Simulation summary

Q: What does PBEsol give for HfZr3Se8 (C2/m) (+2.4% uniaxial strain along [100], other dimensions held)?
A: The calculated bandgap energy is 0.16 eV.

Q: What does PBE give for the Ni-Al compound NiAl$_3$ (R$\bar{3}$m) (+1.5% uniaxial strain parallel to [0001])?
A: The calculated bandgap energy is 0.00 eV.
When unstrained NiAl3 (Pnma) is measured, the band gap is 0 eV (metallic, no gap).

Q: What does r²SCAN give for K$_2$SbNbO$_6$ (Pm) (sheared by +1.5% between the [100] and [010] axes)?
A: The calculated bandgap energy is 1.26 eV.

Task: estimate the PBEsol result for an atomically thin sheet of CaH$_2$O$_2$ (fixed CdH$_2$O$_2$ cell).
Answer: calculated bandgap energy 3.70 eV

Q: What does r²SCAN give for Ti2S3Te (P3m1) (+2% biaxial strain in the (0001) plane)?
A: The calculated bandgap energy is 0.00 eV.

Q: What does PBE give for TiSiO$_4$ (C2/m) (-1.5% uniaxial strain parallel to [010])?
A: The calculated bandgap energy is 2.53 eV.

Q: What does PBEsol give for Mg$_3$S$_2$Se (P3m1) (under 3 GPa)?
A: The calculated bandgap energy is 2.80 eV.

Q: What does HSE06@PBE give for Zn2SiO4 (Pbam)?
A: The calculated bandgap energy is 4.24 eV.
Experiment gives Zn2SiO4 (willemite, R-3) a band gap of 5.4 eV.

Q: What does r²SCAN+D4 give for hcp Au (P6$_3$/mmc) (+1% biaxial strain parallel to (11$\bar{2}$0))?
A: The calculated bandgap energy is 0.00 eV.
As measured, unstrained Au (phase not stated) has a band gap of 0 eV (a metal, no gap).

Q: What does PBE give for Re$_4$S$_2$Se$_3$Te$_3$ (P3m1)?
A: The calculated bandgap energy is 0.00 eV.

Q: What does HSE06@PBE give for MgCd$_2$HgS$_4$ (magnesium cadmium mercury sulfide) (P3m1)?
A: The calculated bandgap energy is 1.69 eV.

Q: What does HSE06@PBE give for smithsonite (ZnCO3) (R-3c) (-1.2% uniaxial strain along [0001])?
A: The calculated bandgap energy is 5.88 eV.

Task: estimate the PBE+D3(BJ) result for Li3As (P63/mmc) (on the lattice of Li3Sb).
Answer: calculated bandgap energy 0.97 eV

Task: estimate the PBE result for La$_2$Ba$_2$CuO$_6$ (lanthanum barium copper oxide) (I4/mmm) (fixed Tl$_2$Ba$_2$CuO$_6$ cell).
Answer: calculated bandgap energy 0.00 eV

Task: estimate the GLLB-SC result for Ca2SbPO6 (Fm-3m) (at 4 GPa).
Answer: calculated bandgap energy 3.23 eV

Q: What does HSE06 give for Ba2ZnH6 (I4/mmm)?
A: The calculated bandgap energy is 2.66 eV.

Task: estimate the LDA+U+SOC result for half-Heusler TiCoSb (under 6 GPa).
Answer: calculated bandgap energy 1.00 eV

Task: estimate the HSE06 result for PbCaRu2O6 (I-42m).
Answer: calculated bandgap energy 0.00 eV

Task: estimate the PBEsol result for LuAlN2 (I41/amd) (on the lattice of YAlN2).
Answer: calculated bandgap energy 1.11 eV

Q: What does PBEsol give for InAlGe (indium aluminum germanide) (P6$_3$/mmc) (under 8 GPa)?
A: The calculated bandgap energy is 0.00 eV.

Task: estimate the PBE+D3(BJ) result for ZrSn$_3$Se$_8$ (zirconium tin selenide) (P$\bar{3}$m1) (uniaxial ε_[1$\bar{1}$00] = +3%, ε$_⊥$ = 0).
Answer: calculated bandgap energy 0.00 eV

Q: What does r²SCAN give for HfRhGe (hafnium rhodium germanide) (P$\bar{6}$2m) (uniaxial ε_[0001] = +2%, ε$_⊥$ = 0)?
A: The calculated bandgap energy is 0.00 eV.

Q: What does HSE06@PBE give for Cd$_2$SeTe (R3m) (+2% biaxial strain parallel to (0001))?
A: The calculated bandgap energy is 0.79 eV.

Task: estimate the PBEsol0 result for CdHgSSe (P3m1).
Answer: calculated bandgap energy 1.17 eV

Q: What does PBEsol give for NbMoS$_4$ (niobium molybdenum sulfide) (P$\bar{6}$m2) (uniaxial ε_[1$\bar{1}$00] = +1%, ε$_⊥$ = 0)?
A: The calculated bandgap energy is 0.00 eV.

Q: What does PBE+D3(BJ) give for Hf$_2$Se$_3$Te (P$\bar{3}$m1)?
A: The calculated bandgap energy is 0.00 eV.

Task: estimate the PBE result for CaHfAg2Sn4 (P4/mmm) (-1.5% uniaxial strain along [110], other dimensions held).
Answer: calculated bandgap energy 0.00 eV

Task: estimate the PBE0 result for 1T-HfS$_2$ (P$\bar{3}$m1).
Answer: calculated bandgap energy 2.49 eV
When HfS2 (P-3m1) is measured, the band gap is 1.96 eV (indirect).

Q: What does PBE0@PBE give for Ga$_3$AlO$_6$ (gallium aluminum oxide) (Cm)?
A: The calculated bandgap energy is 5.22 eV.
In the lab, Al0.5Ga1.5O3 (alloy, monoclinic beta, C2/m) shows a band gap of 5.15 eV (film, XPS energy loss onset).

Task: estimate the PBEsol result for InGa$_5$P$_3$As$_3$ (Pm).
Answer: calculated bandgap energy 0.73 eV

Task: estimate the PBE+D3 result for In$_3$GaAl$_2$N$_6$ (indium gallium aluminum nitride) (P3m1) (ordered P3m1 structure with 0% unlike-atom pairs).
Answer: calculated bandgap energy 0.49 eV

Task: estimate the HSE03 result for a sheet of Ga2Te2ClI (+0.75% biaxial strain in its plane).
Answer: calculated bandgap energy 2.38 eV